[PBE] TaMoC2 [R-3m] (remark: doubtful: it includes the strain energy of another functional's geometry): formation energy = -0.30 eV/atom
[PBEsol] orthorhombic BaSnTi2O6 [Pmm2, orthorhombic]: shear modulus (Hill average) = 48.24 GPa, Young's modulus (Hill average) = 119.3 GPa, Poisson's ratio (Hill average) = 0.236, longitudinal speed of sound in a polycrystal = 4.940 km/s, transverse speed of sound in a polycrystal = 2.903 km/s
[MACE-MPA-0 (machine-learned potential)] tetragonal RuCuAl2 [P4mm, tetragonal]: volume = 13.4 Å³/atom
[TPSS] tetragonal cesium sodium lanthanum chloride (Cs2NaLaCl6) [P4/mmm, tetragonal], at 4 gigapascals: calculated band gap = 4.01 eV
[PBE] orthorhombic AgCuHgI4 [P222, orthorhombic]: lattice constant a = 6.303 Å, lattice constant b = 6.428 Å, lattice constant c = 6.556 Å, density = 5.499 g/cm³, mean distance to the nearest neighbour = 2.715 Å
[r2SCAN+D3(BJ)] B4N3P [P-6m2] (remark: doubtful: it includes the strain energy of another functional's geometry): formation energy = -0.36 eV/atom
[r2SCAN+D3(BJ)] B1 barium monoselenide, +1.5% isotropic strain within the (001) plane: energy relative to the unstrained cell = 4.421 meV/atom, mean in-plane stress, positive in tension = 1.417 GPa
[r²SCAN] rhombohedral ordered In0.4Ga0.2Al0.4P [R3m, rhombohedral], uniaxial strain ε = +3.6% along [1-100]: lowest optical phonon at the zone centre (negative if imaginary) = 44.48 cm⁻¹
[PBEsol] tetragonal Ni2Cu3 [I4/mmm, tetragonal], uniaxial strain ε = +1% along [110] (remark: doubtful): density of states within about 0.2 eV of the Fermi level = 0.800 states/eV per atom
[PBEsol] orthorhombic Ag2CuIn [Pmm2, orthorhombic]: elastic Debye temperature = 216.4 K
[r²SCAN] Hf3Zr2N5 [Immm]: longest distance from N to its first shell of neighbours = 2.313 Å
[PBEsol] monoclinic ZrNb2MoN4 [P2/m, monoclinic], uniaxial strain ε = +0.8% along [010]: lattice constant a = 5.043 Å, lattice constant b = 2.953 Å, lattice constant c = 5.790 Å, density = 8.263 g/cm³, mean distance to the nearest neighbour = 2.200 Å, shortest distance from N to its first shell of neighbours = 2.171 Å
[PBE] SnGeSi4 [P3m1], +1.5% uniaxial strain along [1-100]: mean transverse strain = -0.288 %
[HSE06@PBE] SnGeSi2O8 [Imm2], at 10 GPa: calculated smallest direct gap = 4.955 eV
[PBEsol] trigonal ordered Mg2Ge0.5Si0.5O4 [P3m1, trigonal]: lowest optical phonon at the zone centre (negative if imaginary) = 133.2 cm⁻¹
[PBEsol] gallium monotelluride (GaTe), isolated sheet, in-plane strain: +2.4%, biaxial: electron affinity = 3.93 eV
[PBEsol] monoclinic In7N2P3As2 [Cm, monoclinic], -0.5% isotropic strain within the (010) plane: longest distance from As to its first shell of neighbours = 2.630 Å, strain normal to the (010) plane = 0.388 %
[MACE-MPA-0 (machine-learned potential)] SbGaAs2 [Cm]: shear modulus (Hill average) = 16.20 GPa, Young's modulus (Hill average) = 40.83 GPa
[r²SCAN] PtZnSn8 [C222]: formation energy = -0.01 eV/atom
[SevenNet-l3i5 (machine-learned potential)] trigonal Pb3HfZr2O9 [P3m1, trigonal]: formation energy = -2.48 eV/atom
[PW91] rhombohedral Bi2FeAlO6 [R3, rhombohedral], uniaxial strain ε = +3% along [0001] (remark: doubtful): hole mass (harmonic mean over directions) = 4.938 m_e
[r²SCAN] delafossite CuTaN2 [R-3m], +1.6% biaxial strain in the (10-10) plane: hole mass (harmonic mean over directions) = 0.356 m_e, energy relative to the unstrained cell = 9.410 meV/atom, mean in-plane stress, positive in tension = 7.676 GPa
[HSE06@PBE] α-quartz silicon(IV) oxide [P3_121, trigonal], -3% isotropic strain within the (0001) plane: calculated band gap = 7.86 eV [experiment: SiO2 (P3221): optical gap 8.5 eV (the onset of absorption, not the exciton's peak, at 80 K, by optical absorption, on a single crystal)]
[PW91] ZrTaNb4N6 [P3m1], at 20 GPa: calculated band gap = 0.00 eV